EAM (force field) predicts that Ta2W3 (Fmmm) (+2.4% biaxial strain in the (010) plane) has a volume per atom of 17 A^3/atom.
PBE+D3 predicts that cubic lanthanum aluminium oxide (#221) (-2% [001] uniaxial strain) has a calculated electronic band gap of 3.2 eV. In experiments on unstrained LaAlO3 (R-3c), the band gap is 5.6 eV (single crystal, optical measurement).
PET-MAD-S 1.6 (machine-learned potential) gives CPb3 (P-4m2) (+3% biaxial strain in the (001) plane) a volume per atom of 29 A^3/atom.
DFT-PBEsol predicts that HfMnCo (#74) (remark: not the ground state) has a formation energy from the elements of -0.3 eV atom⁻¹.
DFT-PBE predicts that ordered In0.2Ga0.2Al0.6N (#160) (under biaxial strain of -1% in the (0001) plane) has a hole conductivity effective mass (directional harmonic mean) of 0.679 m_0, a strain energy per atom of 3.071 meV atom⁻¹ and an average of the two in-plane principal stresses (tension taken as positive) of -4.055 GPa.
DFT-PBE predicts that Zr2TiPdSi4 (#6) (under biaxial strain of -2.4% in the (010) plane) has an average DOS within approximately ±0.2 eV of the Fermi level of 0.475 states/eV per atom.
DFT-PBEsol gives orthorhombic lanthanum dititanate (#36) (remark: without LO-TO splitting) a highest phonon wavenumber at q = 0 (without LO–TO splitting) of 799 1/cm.
DFT-PBE predicts that Co2Cu3Al5 (#123) (lattice fixed to that of Pt2Cu3Al5) has a largest local magnetic moment (spin contribution) of 0.714 μ_B.
DFT-HSE06 gives Ba2YGaS5 (#36) (under biaxial strain of -1% in the (010) plane) a calculated electronic band gap of 2.8 eV.
DFT-r2SCAN gives MoSiC2 (#156) (under biaxial strain of +1% in the (10-10) plane) a volume per atom of 12 A^3/atom.
PBE+D3(BJ) gives AlB7P8 (#44) a formation energy from the elements of 0.2 eV atom⁻¹.
PET-OMAD-S (machine-learned potential) predicts that Ti2W5 (#69) (+1% [100] uniaxial strain) has a volume per atom of 16 A^3/atom.
SevenNet-l3i5 (machine-learned potential) gives CoPtGe2Si2 (#166) an elastic stiffness coefficient c44 of 18.26 GPa.
DFT-PBEsol gives Li5AgO2S (#123) (-1.5% [100] uniaxial strain) a calculated direct band gap of 2.587 eV.
MACE-MPA-0 (machine-learned potential) predicts that ordered Hf0.5Zr0.5GeO4 (#12) (+1.5% strain along [010], no Poisson relaxation) has a strain energy per atom of 3.109 meV atom⁻¹ and a σ (uniaxial, tension positive) of 5.741 GPa.
DFT-PBEsol predicts that HfSn3O8 (#47) has a volume per atom of 11 A^3/atom.